Calculated properties

Task: estimate the r2SCAN result for a random zinc-blende Cd0.5Hg0.5Te alloy.
Answer: lattice constant a 6.565 Å, mean Cd-Te bond length 2.839 Å and mean Hg-Te bond length 2.846 Å

Q: What does r²SCAN+rVV10 give for perovskite SrHfO3 with 1 Ca for Hf and 1 O vacancy in 8 formula units (lowest arrangement found, stress-free, space group P1, pseudocubic axes a ≤ b ≤ c) (remark: not checked against measurements)?
A: The lattice constant a is 4.079 Å, the lattice constant b is 4.102 Å, the lattice constant c is 4.103 Å, the volume per formula unit is 68.66 Å³, the mean bond angle at the anions that join octahedra is 156.4 degrees and the largest deviation of a cell angle from 90° is 0.3 degrees.

Q: What does r2SCAN give for HfP2 in Pnma (axes b < a < c)?
A: The lattice constant a is 6.477 Å, the lattice constant b is 3.506 Å and the lattice constant c is 8.671 Å.
When it is measured, a = 6.48, b = 3.51, c = 8.69 Å (orthorhombic PbCl2-type, single crystal, 300 K, Pnma setting, single-crystal x-ray diffraction, on the paper's own axes).

Task: estimate the r2SCAN result for tetragonal Y-Au compound Y3Au2 in P4/mbm.
Answer: lattice constant a 8.121 Å and lattice constant c 3.833 Å
Experiment gives it a = 8.059, c = 3.907 Å (293 K, diffraction).

Q: What does LDA give for rock salt Al0.83Sc0.17N with In on 2.08% of the cation sites (stress-free, one quasi-random Al39Sc8InN48 cell) (remark: not checked against measurements)?
A: The lattice constant a is 4.113 Å.

Q: What does LDA give for wurtzite GaN ((0001) film at -2% biaxial strain) (remark: not checked against measurements)?
A: The lattice constant a is 3.090 Å and the lattice constant c is 5.192 Å.

Task: estimate the LDA result for wurtzite ZnO alloyed with Be at 25% of the cation sites ((0001) thin film under -3% biaxial strain, one quasirandom Zn36Be12O48 supercell) (remark: not checked against measurements).
Answer: lattice constant a 2.963 Å and lattice constant c 5.069 Å

Q: What does LDA give for anatase TiO2 ((112) film at -2% biaxial strain, space group C2/c, the ideal anatase cell's axes a ≤ b) (remark: not checked against measurements)?
A: The lattice constant a is 3.733 Å, the lattice constant b is 3.733 Å, the lattice constant c is 9.367 Å, the volume per formula unit is 32.59 Å³ and the largest deviation of a cell angle from 90° is 2.0 degrees.

Task: estimate the PBEsol result for wurtzite AlN with 8.33% Li and 8.33% P on the cation sublattice (zero external stress, random alloy modelled by one Al40Li4P4N48 SQS) (remark: not checked against measurements).
Answer: lattice constant a 3.110 Å and lattice constant c 4.960 Å

Q: What does LDA give for wurtzite Al0.75Sc0.25N alloyed with Ga at 16.7% of the cation sites ((0001) thin film under -3% biaxial strain, one quasirandom Al28Sc12Ga8N48 supercell) (remark: not checked against measurements)?
A: The lattice constant a is 3.111 Å and the lattice constant c is 5.150 Å.

Task: estimate the LDA result for wurtzite Al0.67Sc0.33N alloyed with Lu at 8.33% of the cation sites (zero external stress, random alloy modelled by one Al28Sc16Lu4N48 SQS) (remark: not checked against measurements).
Answer: lattice constant a 3.304 Å and lattice constant c 4.910 Å

Task: estimate the LDA result for polar orthorhombic (Pca21) ZrO2 with Lu on 12.5% of the cation sites and Nb on 12.5% of the cation sites (stress-free, one quasi-random Zr24Lu4Nb4O64 cell) (remark: not checked against measurements).
Answer: lattice constant a 5.211 Å, lattice constant b 5.012 Å and lattice constant c 5.032 Å

Task: estimate the r2SCAN result for BaMg2Si2 in I4/mmm.
Answer: lattice constant a 4.654 Å and lattice constant c 11.011 Å
As measured, it has a = 4.65, c = 11.09 Å (ThCr2Si2 type).

Task: estimate the r2SCAN result for B-doped wurtzite AlN with B on 16.7% of cation sites, filling adjacent (0001) planes one after another (Al40B8N48 supercell, cell shape and volume relaxed to zero stress) (remark: not checked against measurements).
Answer: lattice constant a 3.082 Å and lattice constant c 4.825 Å

Task: estimate the r²SCAN+rVV10 result for layered hexagonal GaN doped with 8.33 cat% Y, held flat (in-plane cell vectors of the wurtzite phase's (0001) plane scaled by 0% biaxial strain, one special quasi-random Ga44Y4N48 cell) (remark: not checked against measurements).
Answer: lattice constant a 3.232 Å and lattice constant c 5.112 Å

Q: What does LDA give for zinc blende Zn0.67Mg0.33O doped with 16.7% Be on the cation sites (zero external stress, random alloy modelled by one Zn24Mg16Be8O48 SQS) (remark: not checked against measurements)?
A: The lattice constant a is 4.373 Å.

Task: estimate the r2SCAN result for zinc blende Al0.75Sc0.25N with Zn on 4.17% of the cation sites and O on 4.17% of the anion sites (stress-free, one quasi-random Al34Sc12Zn2N46O2 cell) (remark: not checked against measurements).
Answer: lattice constant a 4.502 Å

Q: What does r2SCAN give for cubic cobalt disilicide in Fm-3m (cubic fluorite phase)?
A: The lattice constant a is 5.313 Å.
Experiment gives it a = 5.364 Å (cubic).

Q: What does r2SCAN give for cubic La4As3 (lanthanum arsenide) in I-43d (remark: without dispersion, so weakly bound layers or chains may lie too far apart)?
A: The lattice constant a is 9.228 Å.

Task: estimate the r²SCAN+rVV10 result for perovskite BaTiO3 with 3 Sn for Ti in 8 formula units (one quasi-random cell, stress-free, space group Cm, pseudocubic axes a ≤ b ≤ c) (remark: not checked against measurements).
Answer: lattice constant a 4.031 Å, lattice constant b 4.062 Å, lattice constant c 4.062 Å, volume per formula unit 66.50 Å³, mean bond angle at the anions that join octahedra 175.0 degrees and largest deviation of a cell angle from 90° 0.2 degrees

Q: What does r2SCAN give for Ag0.833Al0.167 (fcc, random solid solution)?
A: The lattice constant a is 4.076 Å, the mean Ag-Ag bond length is 2.897 Å, the mean Ag-Al bond length is 2.843 Å and the mean Al-Al bond length is 2.951 Å.

Q: What does r2SCAN give for γ-TiAl in P4/mmm?
A: The lattice constant a is 2.812 Å and the lattice constant c is 4.063 Å.
In experiments on TiAl (tetragonal P4/mmm), a = 2.826, c = 4.074 Å (phase in multiphase Dy-doped Ti-Al alloy, XRD Rietveld refinement).

Task: estimate the LDA result for cubic (zinc blende) Al0.67Sc0.33N with 12.5 cation% substitutional Ca and compensating N vacancies (4.17% of N sites) (zero external stress, random alloy modelled by one Al26Sc16Ca6N46 SQS) (remark: not checked against measurements).
Answer: lattice constant a 4.592 Å

Q: What does LDA give for layered hexagonal Ga0.75Sc0.25N doped with 16.7 cat% Lu, held flat (zero external stress, random alloy modelled by one Ga28Sc12Lu8N48 SQS) (remark: not checked against measurements)?
A: The lattice constant a is 3.484 Å and the lattice constant c is 4.538 Å.